DFT results

compound & space group & method & remark & result & measured \\
\hline
film of Sr4P2O(001) on MgO(100) & - & r²SCAN+rVV10 & - & work of separation 0.535 J m⁻²; shortest interatomic distance across the interface 2.65 Å; interface dipole 0.154 eV & - \\
LiB3O5(100) covered by Si(110) & - & r²SCAN+rVV10 with HSE06 band edges & - & valence band lineup (Si measured from LiB3O5) 5.20 eV; conduction band lineup (Si measured from LiB3O5) -2.10 eV & - \\
SrYF5 (strontium yttrium fluoride) & C2/c, No. 15 & DFT-r2SCAN & - & shear elastic modulus 32 GPa; Young's modulus 85 GPa & - \\
film of GaAsO4(0001) on SiC2N4(111) & - & r²SCAN+rVV10 & - & shortest interatomic distance across the interface 1.64 Å & - \\
P42/mnm MoO2(100) on Fm-3m HfO2(110) & - & r²SCAN+rVV10 with HSE06 band edges & this method failed a lab check: a barrier's change between two metals on one substrate & φ_Bn 2.60 eV; φ_Bp 2.84 eV & - \\
R-3m RbTbSe2(10-11) on I-42d AgAlS2(110) & - & r²SCAN+rVV10 with HSE06 band edges & 4f levels left out & valence band lineup (RbTbSe2 measured from AgAlS2) 0.509 eV; conduction band lineup (RbTbSe2 measured from AgAlS2) -0.144 eV & - \\
F-43m ZnS(110) on Pm-3m SrTiO3(110), fit 4 & - & r²SCAN+rVV10 & - & work of separation 0.546 J m⁻²; shortest interatomic distance across the interface 2.00 Å; interface dipole 1.11 eV & - \\
1L Bi2Se3/PdTe2 & - & r²SCAN+rVV10 with HSE06 band edges & this method failed a lab check: a barrier's change between two contacts, against spectra & φ_Bp 1.49 eV & - \\
defect chalcopyrite ZnGa2Te4 & I-4, No. 82 & r²SCAN+rVV10 & - & B_0 37 GPa & ZnGa2Te4 (alloy, I-42m): bulk modulus = 39.8 GPa (295 K, diamond-anvil X-ray diffraction to 12.1 GPa) \\
film of MgCN2(01-12) on SiO2(001) (P41212) & - & r²SCAN+rVV10 & - & work of separation 1.47 J m⁻²; shortest interatomic distance across the interface 1.78 Å; interface dipole -4.85 eV & - \\
P4/mbm Mo3B2(201) on P63/mmc Cr2AlC(10-10), fit 3 & - & r²SCAN+rVV10 & - & work of separation 2.87 J m⁻²; shortest interatomic distance across the interface 2.03 Å; ΔΦ (Mo3B2 relative to Cr2AlC) 0.298 eV & - \\
LiC(101) covered by Ca4Sb2O(001) & - & r²SCAN+rVV10 with HSE06 band edges & - & valence band lineup (Ca4Sb2O measured from LiC) 2.85 eV; conduction band lineup (Ca4Sb2O measured from LiC) -0.432 eV & - \\